Computed values

Calculations on WCo2 [Fd-3m] with PET-OMat-S (machine-learned potential) yield a longitudinal speed of sound in a polycrystal of 5.307 km/s, a transverse speed of sound in a polycrystal of 2.933 km/s and an elastic Debye temperature of 425.0 K. Calculations on ZnCuRh4O8 [F-43m] with MACE-MPA-0 (machine-learned potential) yield a volume of 11.5 Å³ per atom. With PBE, we obtain for the lead titanium tin oxide Pb2TiSnO6 [I4mm, no. 107] (biaxially strained by +0.5% in the (001) plane) a volume of 14.9 Å³ per atom. With PBE, we obtain for Al8C3Si3 [Cm, no. 8] (biaxially strained by -2% in the (001) plane) (remark: doubtful) an energy relative to the unstrained cell of 7.980 meV/atom. With LDA, we obtain for Al2Cu intermetallic [P-3m1, no. 164] (biaxially strained by +2.4% in the (0001) plane) a density of states within about 0.2 eV of the Fermi level of 0.249 states/eV per atom. With optB88-vdW+U, we obtain for Ta3VO10 [Pm] (at 15 GPa) a hole mass (harmonic mean over directions) of 2.207 m_e. Calculations on MnFe intermetallic [P-6m2, no. 187] with AM05 yield a density of states within about 0.2 eV of the Fermi level of 1.148 states/eV per atom and a mean Fermi velocity of 3.473 10⁵ m/s. Calculations on a sheet of WMoS4 (-0.75% uniaxial strain along a shortest lattice vector) with GFN1-xTB (tight binding) (remark: doubtful) yield a hole mass (harmonic mean over directions) of 1.207 m_e. With r2SCAN, we obtain for ThRu2Sn2 intermetallic [I4/mmm, no. 139] a computed band gap of 0.00 eV. With PBE+D3(BJ), we obtain for beta-GaN a mean electronic relative permittivity of 6.062, a long-wavelength refractive index (mean over directions) of 2.462 and a birefringence (extraordinary less ordinary index) of 0.000. In the lab, it shows an electronic permittivity of 5.35 (zinc blende, single crystal, 300 K) and a refractive index of 2.3 (sphalerite, 298 K, average between LO phonon and gap (n infinity)). Calculations on CuIn intermetallic [P3m1, no. 156] with PET-MAD-S 1.6 (machine-learned potential) (remark: doubtful: it relaxed to a cell whose proportions differ from the given one's by over 8%) yield a volume of 18.3 Å³ per atom. With PBE, we obtain for As2Co6Mn2P [Pmmn, no. 59] a formation energy of -0.20 eV per atom. With PBE, we obtain for the lead zirconium titanium oxide Pb2ZrTiO6 [Pmm2, no. 25] (biaxially strained by +1% in the (010) plane) a volume of 14.5 Å³ per atom. With PET-OMat-S (machine-learned potential), we obtain for the cadmium zinc phosphide Cd3Zn3P4 [P-43m, no. 215] a lowest optical phonon at the zone centre (negative if imaginary) of 27.81 cm⁻¹. With HSE06, we obtain for a two-dimensional structure of SbSc3Te6 a computed smallest direct gap of 1.502 eV. With PBE0@PBE, we obtain for In3GaP4 [P-43m] (-2% uniaxial strain along [110]) a computed smallest direct gap of 1.878 eV. Experimentally, In0.75Ga0.25P (P63mc) has a band gap of 1.6 eV (nanostructure, 10 K, photoluminescence assigned to band-to-band emission). With PBEsol, we obtain for TaNb3Mo2 intermetallic [P-3m1, no. 164] a lattice constant a of 4.566 Å, a lattice constant c of 5.532 Å, a density of 10.83 g/cm³, a mean distance to the nearest neighbour of 2.753 Å, a shortest distance from Nb to its first shell of neighbours of 2.747 Å and a longest distance from Nb to its first shell of neighbours of 2.805 Å. Calculations on LaFe6Co6B6 [R-3m] with PBE yield a formation energy of -0.28 eV per atom. With WC, we obtain for the vanadium tungsten nitride VW7N8 [P3m1, no. 156] a density of states within about 0.4 eV of the Fermi level of 0.422 states/eV per atom. With PET-OMAD-S (machine-learned potential), we obtain for ZnHgSTe [R3m] a volume of 26.5 Å³ per atom. With PBE+D3(BJ), we obtain for beta-BiI (biaxially strained by +1.5% in the (001) plane) a lattice constant a of 14.77 Å, a lattice constant b of 4.437 Å, a lattice constant c of 10.46 Å, a density of 6.940 g/cm³, a mean distance to the nearest neighbour of 3.098 Å and a shortest distance from Bi to its first shell of neighbours of 3.054 Å. Experimentally, BiI (beta, monoclinic base-centred, C2/m) has a = 14.353, b = 4.423, c = 10.476 Å (single crystal, 296 K, single-crystal X-ray diffraction, on the paper's own axes). With optB88-vdW, we obtain for the chromium manganese oxide CrMn3O8 [C2/m, no. 12] (uniaxially strained by -1.6% along [001]) a density of states within about 0.4 eV of the Fermi level of 0.312 states/eV per atom, a spin polarisation near the Fermi level of -36.98 % and a largest spin moment on one atom of 2.469 μB. Calculations on CuPt-ordered AlAs2Ga (under an applied pressure of 1 GPa) with HSE06@PBE yield a computed band gap of 1.48 eV. With PBEsol, we obtain for Ag2CuBi intermetallic [Pmm2, no. 25] a density of states within about 0.2 eV of the Fermi level of 0.385 states/eV per atom.